Crystal  Symmetry  Method  Result  experimental value
tetragonal ZrPd5Al4  P4/mmm  r²SCAN  local magnetic moment on Zr 0.09 Bohr magnetons  -
rhombohedral PbNi(SeO4)2  R-3  r2SCAN+U  local magnetic moment on Ni 1.73 Bohr magnetons  -
PuIClF  R3m  r2SCAN+rVV10  local magnetic moment on Pu 4.47 Bohr magnetons; local magnetic moment on I -0.04 Bohr magnetons  -
orthorhombic Co2Pt  Pnma  r²SCAN  local magnetic moment on Pt 0.34 Bohr magnetons  -
orthorhombic FePd4Cu  Cmmm  r²SCAN  local magnetic moment on Fe 3.52 Bohr magnetons; local magnetic moment on Cu 0.06 Bohr magnetons  -
cubic Rb4TlCu3F12  Im-3m  r2SCAN+U  local magnetic moment on Tl -0.18 Bohr magnetons; local magnetic moment on Cu 0.77 Bohr magnetons  -
tetragonal Li2PuF8  I4/mmm  r2SCAN+U  local magnetic moment on Pu 2.08 Bohr magnetons; local magnetic moment on F -0.05 Bohr magnetons  -
trigonal AgCrSe2  P-3m1  r²SCAN  local magnetic moment on Cr 2.99 Bohr magnetons; local magnetic moment on Se -0.10 Bohr magnetons  AgCrSe2 (hexagonal delafossite-type, polar R3m): ordered moment = 2.53 μB (for Cr, 1.5 K, neutron powder diffraction)
Cr2TiO5  Cmcm  r2SCAN+U  local magnetic moment on Cr 2.40 Bohr magnetons; local magnetic moment on Ti 0.09 Bohr magnetons  -
CaVO3  P-1  r2SCAN+U  local magnetic moment on V 0.78 Bohr magnetons  -
monoclinic LiCaTiF6  Cc  r2SCAN+U  local magnetic moment on Ti 0.71 Bohr magnetons  -
trigonal CaInUCl6  P-31c  r2SCAN+U  local magnetic moment on U 2.72 Bohr magnetons  -
monoclinic PbEu(OH)2Br2  Cm  r²SCAN  local magnetic moment on Eu 6.73 Bohr magnetons  -
monoclinic Rh2Cm5O12  C2/m  r²SCAN  local magnetic moment on Rh -0.51 Bohr magnetons  -
Ba4PuNb3O12  Im-3m  r²SCAN  local magnetic moment on Pu 4.05 Bohr magnetons  -
tetragonal Gd2RuPt  P4/mmm  r²SCAN  local magnetic moment on Gd 7.10 Bohr magnetons; local magnetic moment on Ru -0.55 Bohr magnetons; local magnetic moment on Pt -0.10 Bohr magnetons  -